Task: estimate the HSE12s result for monoclinic Cu₂GeS₃.
Answer: median energy of the optical transitions 5.068 eV

Q: What does rVV10 give for CsCl-type NpAs in Pm3̄m?
A: The bulk modulus is 86 GPa.
When NpAs (Fm-3m) is measured, the bulk modulus is 75.3 GPa (295 K, High-pressure X-ray diffraction).